Simulation summary

According to BEEF-vdW, Cd2Sn2Bi3Sb (C2, monoclinic) has a density of states within about 0.4 eV of the Fermi level of 0.143 states/eV per atom.

At the HSE06 hybrid DFT level, a neutral As vacancy (8-fold site) in K7TaAs4 (Pmn21) (24-atom cell) shows a mean outward shift of the defect site's first shell of neighbours of 0.375 Å and a largest shift of a host atom of 0.600 Å.

At the r2SCAN+D3(BJ)-ATM level, the (010) facet of ordered Ge0.5Si0.5O2 (Cmmm, orthorhombic) (15.3 Å thick layer) shows an electron affinity of 4.90 eV.

According to HSE06 hybrid DFT, the (100) facet of MgMnPd6 (I4mm, tetragonal) (3.9 Å thick layer) has a density of states within about 0.2 eV of the Fermi level of 0.328 states/eV per atom, a spin polarisation near the Fermi level of -12.03 % and a largest spin moment on one atom of 4.464 μB.

According to r2SCAN meta-GGA, neutral V(Te) in Pd5Te (Cmmm, orthorhombic) (36-atom supercell) has a mean outward shift of the defect site's first shell of neighbours of -0.072 Å and a largest shift of a host atom of 0.238 Å.

According to HSE06 hybrid DFT, neutral O(i) in Ge2Si5C (Amm2, orthorhombic) (32-atom supercell, referenced to the pure elements) (remark: doubtful: it includes the strain energy of another functional's geometry) has a formation energy of -3.12 eV.

At the r2SCAN meta-GGA level, the (010) surface of In2TiF6 (C2/m) (7.5 Å film) shows an ionization potential of 6.60 eV.

At the r2SCAN meta-GGA level, neutral V(Cl) in K2SCl6 (Fm-3m, cubic) (36-atom supercell, referenced to the pure elements) shows a formation energy of 1.10 eV.

At the r2SCAN+D3(BJ)-ATM level, Sr2Zn3Al4Si (P-4m2, tetragonal) shows a density of states within about 0.4 eV of the Fermi level of 0.297 states/eV per atom.

According to r2SCAN+rVV10, Cr(Pt) in Cr3Si-type Nb3Pt (1-in-8 replacement) has a substitution energy of 1.72 eV.

According to DFT (PBEsol), the (101) facet of NaFeP (P4/nmm, tetragonal) (13.1 Å thick layer) has a surface energy of 1.33 J/m².

According to optPBE-vdW, the (010) surface of Na2TlAs (P21/m) (6.8 Å film) has an ionization potential of 3.76 eV.

At the r2SCAN meta-GGA level, a (110)-oriented film of Ti4CuZn (~10 Å thick) shows a density of states within about 0.2 eV of the Fermi level of 1.160 states/eV per atom.

At the rVV10 level, a two-dimensional (2D) nanosheet of NdTe3 (Cmcm, orthorhombic) (thickness of 2 layers) shows a mean distance to the nearest neighbour of 3.200 Å, a height between the outermost atoms of 22.64 Å and a mean spacing of the layers of 13.21 Å.

At the PBEsol+U level, Pt(Si) in β-NaFeO2-type MgSiN2 (1-in-8 replacement) shows a calculated widest gap near the Fermi level of 1.717 eV and a calculated gap between filled and empty levels of 0.253 eV. Experiment gives undoped MgSiN2 (wurtzite-type superstructure, orthorhombic, Pna21) a band gap of 5.6 eV (powder, X-ray absorption and emission spectroscopy).

According to HSE06 hybrid DFT, the (110) facet of Hf3SiC (Cmcm, orthorhombic) (9.7 Å thick layer) has a density of states within about 0.2 eV of the Fermi level of 0.415 states/eV per atom.